Calculated properties

compound, space group, case, functional, remark, volume per atom [Å3/atom], observed
tetragonal Ba2HfTaO6, P4/mmm, -, r²SCAN, -, 14.1, -
trigonal ZrNb2ReS8, P3m1, -, GFN1-xTB (tight binding), doubtful: it relaxed to a cell whose proportions differ from the given one's by over 8%, 18.0, -
hexagonal dipalladium silicide, P6_3/mmc, P = 10 GPa, r²SCAN, -, 13.5, Pd2Si (P-62m) at ambient pressure: volume = 13.94 Å³/atom (diffraction)
monoclinic In5GaP4Sb2, Cm, ε_biax = +1.6% in the (001) plane, PBEsol, -, 27.7, -
rhombohedral Ge3Sn3C4, R3m, -, r²SCAN, -, 16.6, -
rhombohedral La2PbI2, R-3m, ε_biax = +1% in the (001) plane, vdW-DF3-opt1, -, 39.8, -
cubic Ta7Ir, Pm-3, -, OFR2, -, 17.4, -
Pb2SnS3, Pmmn, -0.5% biaxial strain in the (001) plane, rMS-RPBEl, -, 26.9, -